Formula  Space group  System  Theory  Remark  Result  experiment
MgZnO2  R-3m  (10-10) surface, 3.5 Å film  DFT (LDA)  -  computed Eg^dir 1.395 eV  MgZnO2 (alloy, P63mc): band gap = 4.5 eV (film)
CoNiSi4  P4/mmm  (101)-oriented surface, 6.2 Å thick film  DFT-PBEsol  -  work function Φ 5.04 eV  -
Cd4ZnS3Se2  Imm2  -  DFT-PBEsol  -  E_f -0.62 eV per atom  -
Ag  Fm-3m  Cd substituting for Ag, 1 in 27  DFT (r2SCAN)  doubtful  density of states N(E) averaged over approximately EF ± 0.4 eV 0.258 states/eV per atom  -
LiH  R-3m  neutral V_H, biaxially strained by -2.4% in the (111) plane, supercell of 54 atoms, hydrogen-rich  PBE+D3(BJ)  doubtful: it includes the strain energy of another functional's geometry  defect formation energy 1.55 eV  -
ZrMoTeO8  P3m1  -  DFT (LDA)  doubtful: it includes the strain energy of another functional's geometry  E_f -2.08 eV per atom  -
Mg3Zn3Te2Se4  Cm  -  revTPSS  doubtful: it includes the strain energy of another functional's geometry  E_f -0.83 eV per atom  -
PdNiSi2  P2_1/m  (001)-oriented surface, 5.8 Å thick film  DFT-PBEsol  -  computed bandgap energy 0.00 eV  -
Sr2CaO3  P-3m1  neutral Ca_Sr, biaxial ε∥ = -2.4% in (0001) ({111} in cubic indices), 24 atoms/cell, μi from the pure elements  DFT (r2SCAN)  doubtful: it includes the strain energy of another functional's geometry  defect formation energy -0.38 eV  -
Ga5P2As3  Imm2  (100)-oriented surface, 5.9 Å thick film  DFT (r2SCAN)  -  EA 4.83 eV  -
phosgenite-type Pb2CO3Br2  -  Se_Br (13-fold site), on 1 of 8 sublattice sites  DFT-PBEsol  doubtful  total magnetization of the cell 1 μB  -
Ge2STe  Pmn2_1  -  rev-vdW-DF2  -  volume 24.7 Å3/atom  -
C40 NbSi2  P6_222  (0001)-oriented surface, 8.8 Å thick film  DFT-PBE  doubtful: it includes the strain energy of another functional's geometry  specific surface energy 2.27 J/m^2  -
ZnSiN2  R3m  Cu_Zn, biaxially strained by -1% in the ordered crystal's own (0001) plane, 1 out of 7  DFT-PBE  doubtful  total magnetization of the cell 0.999 μB; maximum site-projected spin moment 0.324 μB  -
PbSbAsO6  P312  -  DFT (LDA)  -  E_f -1.42 eV per atom  -
ZrTiO4  Pmma  -  DFT-PBEsol  -  cell length a 3.891 Å; b lattice parameter 3.876 Å; unit cell dimension c 10.14 Å; crystallographic density Dx 4.412 g/cm^3; average nearest-neighbor distance ⟨dNN⟩ 1.979 Å; closest atom–atom distance 1.935 Å  ZrTiO4 (orthorhombic, Pbcn): density = 5.06 g/cm³
MgGeN2  P3m1  -  DFT-PBE  -  single-crystal elastic constant C44 54.83 GPa; isotropic Poisson ratio (VRH) 0.268; speed of sound (longitudinal, polycrystalline) 7.234 km/s; transverse sound velocity vt of the polycrystalline aggregate 4.070 km/s; Debye temperature from elastic constants 583.6 K  -
rock-salt LiCl  -  -  DFT-PBEsol  -  mean clamped-ion dielectric constant 3.082; orientationally averaged refractive index in the long-wavelength limit 1.756; optical birefringence (extraordinary minus ordinary) 0.000  electronic permittivity = 2.78, refractive index = 1.662 (NaCl type, at 589 nm, 291 K)
WGeSi  I4mm  neutral V_Ge, 27-site supercell, all Δμ = 0 relative to the elemental phases  DFT-PBE  -  defect formation energy 1.74 eV  -
Na3I2Br  P-6m2  (11-20)-oriented surface, 8.6 Å thick film  PBE+D3(BJ)  -  ionisation energy 5.95 eV  -
YIrAl  Imma  Zn_Al, dopant: Zn, 8.33%  DFT-PBEsol  -  density of states N(E) averaged over approximately EF ± 0.4 eV 0.625 states/eV per atom  -
ZrAg  R-3m  Sc_Zr, on 1 of 16 sublattice sites  DFT-PBEsol  -  density of states N(E) averaged over approximately EF ± 0.4 eV 0.926 states/eV per atom  -
In2TeSe  R3m  -  MACE-MPA-0+D3(BJ) (machine-learned potential)  -  softest optical mode frequency at q = 0 (negative if unstable) 37.04 cm⁻¹  -
Sn3Si5Ge4  P31m  -  MACE-MPA-0 (machine-learned potential)  -  E_f 0.10 eV per atom  -